formula  symmetry  case  method  remark  result  measured
monoclinic BaTiOF4  Cc  -  r²SCANh  without LO-TO splitting  ω_max(Γ) 919 cm-1  -
LiCoPd2Be14  P3m1  (10-10) surface, no spin  DFT-r2SCAN  -  E_surf 2.37 J m-2  -
tetragonal LiFe2GaRh2O8  P43212  temperature: 300, grain: 50  r²SCAN+U  -  four-phonon contribution to the total scattering rate of heat-carrying phonons at 300 K (BTE, r2SCAN+U) 2.6 %; Λ_50 (r2SCAN+U phonon BTE, 300 K) 225.5 nm; ratio of polycrystalline (50 nm grains) to single-crystal lattice thermal conductivity at 300 K in r2SCAN+U 22 %  -
cubic TiV2O7  Pa-3  -  r²SCAN+U+rVV10  -  volume 15.5 Å³/atom  -
tetragonal AgAl2P5  I-42m  -  HSE06+D3  -  calculated direct band gap 1.86 eV; calculated fundamental gap including spin–orbit effects 1.53 eV; calculated density 3.44 g/cm^3; formation energy ΔE_cp relative to the most competing phases 77 meV per atom  -
monoclinic AgMgHgAlO4  P2/m  -  r²SCAN+rVV10  -  calculated density 7.49 g/cm^3; formation energy ΔE_cp relative to the most competing phases 15 meV per atom; cohesive energy E_c 4.57 eV atom⁻¹  -
monoclinic difluorochlorine(III) hexafluoroarsenate  C2/c  -  r²SCAN+rVV10  -  volume 13.8 Å³/atom  -
Fe7O12  R3  -  DFT-r2SCAN  -  calculated density 5.02 g/cm^3; formation energy ΔE_cp relative to the most competing phases 69 meV per atom; cohesive energy E_c 5.01 eV atom⁻¹; density of states at the Fermi level 0.15 per eV per atom  -
CuNi3O7  P-1  -  DFT-r2SCAN  -  calculated direct band gap 0.43 eV  -
orthorhombic CdZn2Ge3As2P4(113) slab  Fdd2  -  DFT-r2SCAN  may be polar  E_surf 0.83 J m-2  -
wurtzite zinc monosulfide  P63mc  temperature: 300  r²SCAN+rVV10  -  lattice thermal conductivity along the most conductive direction at 300 K (BTE, r2SCAN) 39.31 W/mK; isotropic average of the lattice thermal conductivity tensor at 300 K without isotopic disorder (phonon Boltzmann equation, r2SCAN meta-GGA) 42.95 W/mK; four-phonon contribution to the total scattering rate of heat-carrying phonons at 300 K (BTE, r2SCAN) 22.6 %; mean free path above which phonons carry half of the heat at 300 K (Boltzmann transport, r²SCAN) 368.1 nm; κ_L along a at 300 K (BTE, r2SCAN) 38.32 W/mK; lattice thermal conductivity along the b axis at 300 K (BTE, r2SCAN) 38.32 W/mK  ZnS (wurtzite, P63mc): thermal conductivity 27 W/(m K) (in the basal plane)
monoclinic SrLa4Pb2GeBi  C2/m  -  DFT-r2SCAN  -  bulk modulus K 48 GPa  -
monoclinic Al3BS6  P21  -  DFT-r2SCAN  -  bulk modulus K 35 GPa  -
rhombohedral SnSb2Te4  R3m  -  r²SCAN+rVV10  -  bulk modulus K 32 GPa  SnSb2Te4 (R-3m): bulk modulus 31.6 GPa (300 K, high-pressure powder XRD)
tetragonal Y2Mg3Ru  P4/mmm  -  DFT-r2SCAN  -  volume 23.7 Å³/atom  -
CaIn2Te3  P-3m1  -  r²SCAN+rVV10  -  shear modulus of elasticity 15 GPa; E-modulus 39 GPa  -
cubic Ca2FePdH6  Fm-3m  temperature: 600, doping: 21  r²SCAN with spin-orbit coupling  -  conductivity mass for n-type doping of 10²¹ cm⁻³ at 600 K 0.99 m₀; maximum n-type power factor at 600 K (τ = 10 fs) 37.8 μW/(cm K²); maximum n-type power factor along the best axis at 600 K (τ = 10 fs) 37.8 μW/(cm K²); conductivity effective mass m*_c at 600 K for a hole concentration of 10²¹ cm⁻³ 0.77 m₀; p-type power factor maximised over carrier concentration at 600 K for a 10 fs scattering time 125.4 μW/(cm K²); doping-optimized p-type power factor along the most favorable axis at 600 K for a 10 fs scattering time 125.4 μW/(cm K²)  -
Mg4InGa3Sb4Se4  P3m1  -  r²SCAN+rVV10  -  calculated density 4.50 g/cm^3; formation energy ΔE_cp relative to the most competing phases 62 meV per atom; cohesive energy E_c 3.34 eV atom⁻¹  -
rhombohedral Y4N3S  R-3m  -  r²SCAN+rVV10  -  spectral width of the transparent region above the lowest plasmon frequency 1.19 eV; hyperbolic window width ΔE 0.13 eV; chroma C* 24; CIE L* 36; color coordinate a* 5; color coordinate b* -23  -
monoclinic Tm2CuFeO6  P21/c  -  r²SCAN+U  4f moments left out  net magnetic moment μ 0.30 Bohr magnetons per atom  -
YCuZn2Te4  R3m  -  an optimally tuned hybrid with spin-orbit coupling  -  calculated band gap 1.08 eV  -
cubic LiTl2MoF6  Fm-3m  -  r²SCAN+U  -  bulk modulus K 52 GPa  -
rhombohedral SnGeO3  R-3  -  r²SCAN+rVV10  -  formation energy per atom -1.72 eV atom⁻¹  -
orthorhombic CsGaSb2  Pna21  wavelength: 670, thickness: 2000, diameter: 20, bias: 3, gap: HSE06, bands: semilocal  AMSET (on r²SCAN's bands)  -  μ_e in the photodiode 32.3 cm²/(V s); photodiode hole mobility μ_h 15.6 cm²/(V s)  -
PtSiS  P213  -  DFT-HSE06  -  calculated direct band gap 2.23 eV; calculated fundamental gap including spin–orbit effects 1.98 eV  -
cubic La3Pd6Ga2  Im-3m  -  DFT-r2SCAN  -  volume 20.3 Å³/atom  -
triclinic ordered ReSe0.5S1.5  P-1  temperature: 300  Boltzmann equation in the hybrid HSE06+D3  -  average κ_L at 300 K (HSE06, BTE) 38.29 W/mK; lowest directional lattice thermal conductivity at 300 K from the Boltzmann transport equation with HSE06 2.56 W/mK; lattice thermal conductivity anisotropy ratio κ_max/κ_min at 300 K (BTE, HSE06) 24.77; mean frequency-normalised phonon linewidth at 300 K from HSE06 Boltzmann transport 0.24 %; ratio of coherences' conductivity κ_C to total lattice thermal conductivity at 300 K (Boltzmann equation, HSE06) 0.43 %  -
triclinic Ba3Ru2O10  P-1  -  DFT-r2SCAN  -  calculated density 5.61 g/cm^3; formation energy ΔE_cp relative to the most competing phases 73 meV per atom; cohesive energy E_c 4.97 eV atom⁻¹  -
monoclinic Sr2Sb2O5  P21/m  -  DFT-HSE06  -  calculated band gap 3.08 eV  -
tetragonal Be3CoS4  I-42m  temperature: 300  Boltzmann equation in r²SCAN  -  mean fractional phonon linewidth at T = 300 K from r²SCAN Boltzmann transport calculations 0.38 %  -
monoclinic ZnSb2  P21/c  -  r²SCAN+rVV10  -  bulk modulus K 47 GPa  -
monoclinic K3NaNb4O8F8  P21/m  -  r²SCANh  -  calculated density 3.69 g/cm^3  -